KBa2Ta3O10 [Amm2] / r2SCAN meta-GGA / ρ_calc: 7.28 g/cm^3 / cohesive energy E_c: 6.73 eV atom⁻¹
CsMg4Bi3 [#123] / DFT (PBE) / volume per atom: 35 Å³/atom
LaSe2 [P21/c] / r²SCAN+rVV10 / calculated band gap: 0.4 eV; vs observed: LaSe2 (P21/c): band gap 1.06 eV (film, optical transmission)
TlSn2IrS6 [#148] / r²SCAN+rVV10 / ρ_calc: 5.32 g/cm^3 / energy above the convex hull of competing phases: -42 meV/atom / cohesive energy E_c: 4.11 eV atom⁻¹
antifluorite Mg2C / r2SCAN meta-GGA / net magnetization: 0.0 μ_B/atom
Sr2LaRuO6 [P21] / a study of an altermagnet's splitting in HSE06 (with r²SCAN's k-mesh correction) (remark: from a coarse k-mesh) / average altermagnetic spin splitting (HSE06): 0.021 eV
Ra2LaBiO6 [#87] / r2SCAN meta-GGA / volume per atom: 18 Å³/atom
AuVF7 [#1] / r²SCAN linear response, mean field / mean-field Néel temperature T_N from linear-response theory: 299 K